{"compound": "Al5P2As3", "space_group": "Cm", "method": "PET-OMAD-S (machine-learned potential)", "bulk modulus B [GPa]": 74}
{"compound": "NbAs2", "space_group": "I4/mmm", "system": "Ti substituting for Nb, 11.1% Ti", "method": "PBE", "cell length a [Å]": 3.439, "lattice parameter c [Å]": 8.564, "average bond length at the dopant site (10 nearest neighbors) [Å]": 2.807, "ΔV/V (per-atom volumes) [%]": -0.458}
{"compound": "orthorhombic InAl2P3 (010)", "space_group": "#44", "system": "film 11.9 angstroms in thickness", "method": "r2SCAN", "electron affinity χ [eV]": 4.4}
{"compound": "B1 LiCl (110)", "system": "film 12.6 angstroms in thickness", "method": "LDA", "computed minimum vertical band gap [eV]": 5.016, "experimental value": "bulk LiCl (rock salt, Fm-3m): band gap = 9.4 eV (mostly low-temperature values)"}
{"compound": "orthorhombic GeSi3O8", "space_group": "#65", "system": "neutral V_O defect (site 3 of 3), 24-atom supercell, elemental reference states", "method": "PBEsol", "remark": "doubtful: it includes the strain energy of another functional's geometry", "formation energy E_f [eV]": 6.4}
{"compound": "Hf2Pd", "space_group": "I4/mmm", "system": "(100) surface, 9.8 Å film", "method": "r2SCAN+D3(BJ)", "remark": "doubtful: it includes the strain energy of another functional's geometry", "E_surf [J/m²]": 2.5}
{"compound": "orthorhombic La2Ti2O7", "space_group": "#36", "system": "vanadium on the Ti site (site 2 of 2), 1 out of 8", "method": "PBEsol", "ΔE_sub [eV]": 2.2}
{"compound": "monoclinic VW3Ge2Si6", "space_group": "#12", "method": "PBE", "remark": "doubtful: it includes the strain energy of another functional's geometry", "heat of formation [eV/atom]": -0.2}
{"compound": "rhombohedral Pb3CdSe2Te2", "space_group": "#166", "system": "neutral Se_Pb defect (next to 6 Se), 32-atom supercell, elemental reference states", "method": "PBEsol", "formation energy E_f [eV]": 2.1}
{"compound": "triclinic Ag2CdHgAs2S6", "space_group": "#1", "method": "PBEsol", "average electron effective mass [m_0]": 0.50}
{"compound": "FeB-type TiSi", "space_group": "Pnma", "system": "(010) surface, 7.3 Å film", "method": "PBEsol", "density of states within about 0.2 eV of the Fermi energy [states/eV per atom]": 0.675}
{"compound": "monoclinic CuF2", "space_group": "P21/c", "system": "(010) surface, 9.3 Å film", "method": "r2SCAN+D3(BJ)", "workfunction [eV]": 7.4}
{"compound": "orthorhombic Hg2GeO4", "space_group": "#70", "system": "2D slab, layer number N = 1", "method": "HSE06@PBE", "computed Eg [eV]": 4.1}
{"compound": "monoclinic Zn3Cd2S4Se", "space_group": "#8", "method": "r2SCAN", "hole effective mass mh* harmonically averaged over directions [m_0]": 0.377, "enthalpy of mixing ΔH_mix from the Imm2 end members Cd5S4Se and Zn5S4Se [meV/atom]": 11.16}
{"compound": "orthorhombic Al3P2Sb", "space_group": "#44", "method": "HSE06@PBE", "computed Eg [eV]": 1.3}
{"compound": "Li2CuO2", "space_group": "Immm", "method": "r2SCAN", "remark": "doubtful: it includes the strain energy of another functional's geometry", "heat of formation [eV/atom]": -1.6, "experimental value": "formation enthalpy = -778.2 kJ/mol (powder, 298 K, oxide melt drop solution calorimetry)"}